{"compound": "GaAlP₂ (gallium aluminum phosphide)", "space_group": "R3m, #160", "system": "at the lattice parameters of GaAlAs₂", "method": "PBE", "elastic stiffness c33 [GPa]": 111.8, "elastic stiffness c44 [GPa]": 39.07, "ν (Hill average)": 0.131, "longitudinal sound speed in the polycrystalline material [km s⁻¹]": 6.026, "transverse sound velocity v_t of the polycrystalline aggregate [km s⁻¹]": 3.926, "elastic-constant Debye temperature T_D [K]": 446.7}
{"compound": "hexagonal gallium(III) nitride", "method": "AM05", "elastic stiffness c33 [GPa]": 381.1, "elastic stiffness c44 [GPa]": 93.42, "ν (Hill average)": 0.255, "estimated Vickers hardness (empirical correlation) [GPa]": 16.51, "longitudinal sound speed in the polycrystalline material [km s⁻¹]": 7.360, "transverse sound velocity v_t of the polycrystalline aggregate [km s⁻¹]": 4.224, "measured": "C33 = 387 GPa (wurtzite, 300 K), C44 = 101 GPa (wurtzite), Poisson's ratio = 0.255 (isotropic average of measured elastic constants), microindentation hardness = 12 GPa (300 K), longitudinal speed of sound = 7.8 km/s (from the single-crystal elastic constants), transverse speed of sound = 4.444 km/s (single crystal, average of measured single-crystal elastic constants)"}